Formula  Symmetry  Theory  Remark  E_f [eV/atom]  experiment
PbSi3C2Ge2  R3m, no. 160  r2SCAN+rVV10  doubtful: it includes the strain energy of another functional's geometry  0.22  -
W3Ta2CN4  I4/mmm, no. 139  DFT (PBE)  doubtful: it includes the strain energy of another functional's geometry  -0.32  -
Sn4GeSTe4  R3m  PET-OMat-S (machine-learned potential)  -  -0.26  -
Co3PdSi4 (cobalt palladium silicide)  R3, no. 146  DFT (PBEsol)  -  -0.59  -
ZrTi3TaN5 (zirconium titanium tantalum nitride)  I4mm, no. 107  DFT (PBE)  -  -1.52  -
InGaBN3  Cmcm, no. 63  SevenNet-0 (machine-learned potential)  doubtful: it includes the strain energy of another functional's geometry  -0.06  -
BiScAl2O6 (bismuth scandium aluminum oxide)  I-42m, no. 121  DFT (PBE)  doubtful: it includes the strain energy of another functional's geometry  -2.52  -
ZrSSe  P3m1, no. 156  DFT-LDA  -  -1.60  -
HfZr2S6  P-3m1  DFT (PBEsol)  -  -1.37  -
LiBiSCl2  Cmcm  SevenNet-l3i5+D3(BJ) (machine-learned potential)  -  -1.23  -
B2 NiGa  Pm-3m  MACE-MPA-0 (machine-learned potential)  -  -0.37  formation enthalpy = -89.7 kJ/mol (give or take 0.02, by high-temperature direct synthesis calorimetry)
Mn5Cu3  I4/mmm  MACE-MPA-0 (machine-learned potential)  not the ground state  0.19  -
Hf2Zr3O10 (hafnium zirconium oxide)  I4/mmm, no. 139  DFT (PBE)  -  -3.42  -
Ge2SnTiO6  P4/mmm, no. 123  DFT (PBEsol)  -  -1.56  -
wurtzite SiC  -  DFT (PBEsol)  -  -0.27  SiC (phase not stated): formation enthalpy = -65.3 kJ/mol (298 K, marked uncertain)
Y2TaNbO8  C2  MACE-MPA-0 (machine-learned potential)  -  -3.35  -
PbAl2SnO6  Imm2  LAK  doubtful: it includes the strain energy of another functional's geometry  -2.30  -
GaAs (gallium arsenide)  P4/mmm, no. 123  SCAN  -  0.27  GaAs (F-43m): formation enthalpy = -17.7 kcal/mol (298 K)
ZrAlMo4N6 (zirconium aluminum molybdenum nitride)  P-3m1, no. 164  DFT (PBE)  -  -0.63  -
In5PAs2Sb2  R3m, no. 160  PET-OMat-S (machine-learned potential)  -  -0.15  -
Ta3NiC4  Immm  PW91  doubtful: it includes the strain energy of another functional's geometry  -0.15  -
W3HfSi5 (tungsten hafnium silicide)  Cm, no. 8  MACE-MPA-0 (machine-learned potential)  -  -0.26  -
MgZn5As4  P-42m  PET-OMAD-S (machine-learned potential)  -  -0.02  -
LiAlNi4Se8 (lithium aluminum nickel selenide)  F-43m, no. 216  r2SCAN meta-GGA  -  -0.48  -
CsSrBr3  Pnma  DFT (PBE)  -  -2.12  -
La3GeN3O2  Fmm2, no. 42  r2SCAN meta-GGA  -  -2.08  -
SiSn  Fm-3m  r2SCAN meta-GGA  -  0.43  -
layered perovskite RuSr2O4  I4/mmm, no. 139  revPBE  doubtful: it includes the strain energy of another functional's geometry  -1.93  -
Ga3Al2As5  R3m  PET-OMat-S (machine-learned potential)  -  -0.39  -
rhombohedral Sb2Se3  -  PET-MAD-S 1.6+D3(BJ) (machine-learned potential)  -  -0.29  Sb2Se3 (Pnma): formation enthalpy = -0.2647 eV/atom (298 K)
Sn4VS9Se  P3m1, no. 156  r2SCAN meta-GGA  doubtful: it includes the strain energy of another functional's geometry  -0.57  -
CoAgCu2  C2/m  MACE-MPA-0 (machine-learned potential)  -  0.25  -